First-principles data

Formula & Space group & System & Theory & Remark & Result & measured \\
\hline
La₂O₂(SO₄) & C2/c & - & HSE06 hybrid DFT & - & calculated E_g 6.88 eV & band gap = 5.3 eV (monoclinic) \\
K₂₇NaLi₄Si₃₂ & R3 & - & HSE06 hybrid DFT & - & calculated E_g^dir 2.24 eV & - \\
Y₁₁W₁₂SbO₄₈ & Cm & - & r2SCAN+U & - & magnetization M 0.00 μB per atom & - \\
Ta2Te2O11 & C2/c & - & r2SCANh & - & calculated E_g^dir 2.94 eV; theoretical density 7.54 g/cm³; formation energy with respect to competing phases 4 meV/atom & - \\
SrV₂O₅ & Pmmn & - & HSE06 hybrid DFT & - & mean atomic volume 13.5 Å³/atom & - \\
K₂Cu₄O(SO₄)₄ & P4̄2₁c & - & r2SCAN+U & - & K_0 31 GPa & - \\
In₂Nb₃Mo₃O₁₂ & Pmm2 & - & r2SCAN meta-GGA & - & magnetization M 0.00 μB per atom & - \\
Ni₆ZnGa₅ & P3̄m1 & pH: 7 & a Pourbaix diagram (r2SCAN, with tabulated energies of ions and oxides) & - & Gibbs free energy relative to the stable Pourbaix phases at 0 V and pH 7 0.37 eV atom⁻¹; mole fraction of constituent elements other than O and H leached or evolved as gas at 0 V, pH 7 0.00 %; volume of O-bearing solid corrosion products normalized to the volume of material consumed (pH 7, 0 V) 1.2 & - \\
Dy₇InI₈Cl₁₆ & P2 & - & optB86b-vdW & - & theoretical density 4.37 g/cm³; formation energy with respect to competing phases 55 meV/atom & - \\
PbF₂ & P4₂/mnm & - & r2SCAN meta-GGA & - & stabilisation energy of the self-trapped hole relative to the delocalised hole 1.02 eV; STH level depth 2.67 eV & - \\
K₃HgInS₄ & P2₁2₁2₁ & - & r2SCAN meta-GGA & - & theoretical density 3.57 g/cm³; formation energy with respect to competing phases 23 meV/atom; atomisation energy per atom 2.97 eV atom⁻¹ & - \\
Ni₁₂Ge₄SiTe₇ & R3m & (0001) surface plane, NSP calculation & r2SCAN meta-GGA & - & specific surface energy 0.07 J/m2 & - \\
CsTi₉B₁₂Sb₆ & P3̄1m & - & r2SCAN+rVV10 & - & area-weighted mean surface energy from the Wulff construction 0.76 J/m2; relative area of the most exposed facet family in the Wulff construction 66 %; equilibrium morphology flatness 3.96; elongation of the equilibrium crystal shape 1; sphericity of the equilibrium crystal shape 0.68; ΔE_f (5 nm particle) -0.695 eV atom⁻¹ & - \\
TlZn2Cl5 & Fd-3m & - & HSE06 hybrid DFT & - & calculated E_g 4.96 eV & - \\
Nb3V2Te4 & Cm & (010) surface, slab: large & learned potential, on a structure that it relaxed and DFT didn't & - & MLIP adsorption energy of H (MLIP-relaxed structure, no DFT relaxation) -1.10 eV & - \\
Al7IrW12O48 & P1 & - & r2SCAN meta-GGA & the magnetic order is undecided & magnetization M 0.03 μB per atom & - \\